DFT results

At the GW (G0W0 from PBEsol) level, 4H-GeC (P63mc) (started as P63mc) shows a calculated Eg of 2.9 eV.
At the r2SCAN meta-GGA level, strontium magnesium tungstate (I4/m) (-2% biaxial strain in the (001) plane) (remark: without LO-TO splitting) shows a top zone-centre optical mode of 871 1/cm. As measured, unstrained Sr2MgWO6 (I4/m) has a highest zone-centre phonon of 857 cm⁻¹ (powder, Raman).
According to DFT (PBE), CrFeZnGa (P4mm) has a formation energy of 0.1 eV atom⁻¹.
At the HSE06@PBE level, a free-standing 2D crystal of BiSbSeTe2 (+0.8% uniaxial strain in its plane, at right angles to a shortest lattice vector) (remark: doubtful) shows an electron affinity (EA) of 4.5 eV.
According to GLLB-SC, lithium thiogallate (P-3m1) (+1.5% biaxial strain in the (0001) plane) has a calculated Eg of 2.8 eV. In the lab, LiGaS2 (Pna21) shows an optical gap of 4.02 eV (at 80 K, from a Tauc plot of absorption, on a single crystal).
At the r2SCAN meta-GGA level, ordered NiGe0.5Si0.5 (P21) shows a density of states within about 0.2 eV of the Fermi energy of 0.340 states/eV per atom.
At the DFT (PBEsol) level, TiSi5C6 (P3m1) (+1% uniaxial strain along [11-20], other dimensions held) shows an energy difference ΔE with respect to the unstrained lattice of 1.323 meV per atom and a uniaxial stress (tension positive) of 4.245 GPa.
According to vdW-DF-cx, RbKAs2F12 (P-1) (+1.6% biaxial strain in the (001) plane) has a calculated Eg of 5.2 eV.
At the r2SCAN meta-GGA level, TiV4Si3 (I4/mcm) (+2.4% biaxial strain in the (001) plane) shows an atomic volume of 14 A^3/atom.
According to r2SCAN meta-GGA, HfSc3 (P-6m2) has a formation energy of 0.0 eV atom⁻¹.
At the PBE0@PBE level, Y4MgZnSe8 (F-43m) (at 1 GPa) shows a calculated Eg of 2.2 eV.
According to r2SCAN meta-GGA, IrCoSi2 (Pmc21) has a density of states within about 0.2 eV of the Fermi energy of 0.237 states/eV per atom.
According to PET-OMat-S (machine-learned potential), InGaPSb (Cm) (-0.8% uniaxial strain along [001]) has an energy difference ΔE with respect to the unstrained lattice of 0.303 meV per atom and a uniaxial stress (tension positive) of -0.415 GPa.
At the r2SCAN meta-GGA level, MoV3Se8 (C2/m) (-2.4% biaxial strain in the (001) plane) shows a density of states within about 0.4 eV of the Fermi energy of 0.412 states/eV per atom, a DOS spin polarization near EF of -0.30 % and a largest local spin magnetic moment μ_spin of 1.511 μ_B.
At the DFT (PBEsol) level, ordered Ge0.5Si0.5O2 (C2) (+1.5% uniaxial strain along [100], other dimensions held) shows an electron effective mass of 0.59 m₀.
According to DFT (PBE), YCo4P12 (Im-3) has a magnetic moment per atom of 0.0 Bohr magnetons per atom.
According to PBE+D3(BJ), WMoSe2Te2 (P3m1) (at 4.5 GPa) has a lattice parameter a of 3.331 Å, a cell parameter along the c axis of 12.75 Å, a mass density of 9.389 g/cm^3, a mean nearest-neighbour distance of 2.581 Å, a minimum distance from Mo to its nearest neighbors of 2.518 Å and a largest Mo–ligand distance in the first coordination shell of 2.693 Å.
At the DFT (PBEsol) level, Cs3RbPt2Cl12 (P-4m2) (+4.5% shear strain between [001] and [100]) shows a calculated Eg of 1.9 eV.
According to r2SCAN+rVV10, Si5C7 (Amm2) (at 1.5 GPa) has an atomic volume of 13 A^3/atom.
At the DFT (PBE) level, PZT 50/50 (R3m) shows an atomic volume of 14 A^3/atom.
At the r2SCAN meta-GGA level, WMoS3Te (P3m1) (+3% biaxial strain in the (0001) plane) (remark: doubtful: the gap is so narrow that the bands may be crossed or inverted) shows a calculated Eg of 0.0 eV.
According to DFT (PBE), a free-standing 2D crystal of Zr2SnPtS8 has an E_vac − E_VBM of 6.6 eV.
At the HSEsol level, lead titanate (Amm2) shows a calculated minimum direct band gap of 3.437 eV.
At the LAK level, α-CsPbI3 (Pm-3m) shows a calculated minimum direct band gap of 1.791 eV.
At the r2SCAN meta-GGA level, PdPb2 (I4/mcm) shows an atomic volume of 24 A^3/atom. Experimentally, PdPb2 (I4/mcm) has a volume of 22.95 Å³/atom (diffraction).
According to GW (G0W0 from PBE), ordered Mg0.5Zn0.5Te (P3m1) has a calculated Eg of 2.3 eV.
At the GFN1-xTB (tight binding) level, ordered Sn0.125Si0.375Ge0.5 (Amm2) shows an atomic volume of 24 A^3/atom.
According to PBE0, InAlAsP (R3m) has a calculated Eg of 2.2 eV.
According to DFT (PBE), CsAgP2S6 (Imm2) (remark: doubtful) has an electron effective mass of 1.05 m₀.
According to DFT (PBEsol), Pt3Cd3Sn2 (Pm) has a formation energy of -0.3 eV atom⁻¹.
At the DFT (PBE) level, TiFeCoPt (P4mm) (+1% uniaxial strain along [110]) shows a density of states within about 0.2 eV of the Fermi energy of 0.912 states/eV per atom, an average band velocity magnitude at EF of 2.129 10⁵ m/s, a DOS spin polarization near EF of -68.95 %, a largest local spin magnetic moment μ_spin of 2.244 μ_B, an energy difference ΔE with respect to the unstrained lattice of 0.789 meV per atom and a uniaxial stress (tension positive) of 2.082 GPa.
At the PBE+D3 level, Sn2GeSi (P-4m2) shows an atomic volume of 29 A^3/atom.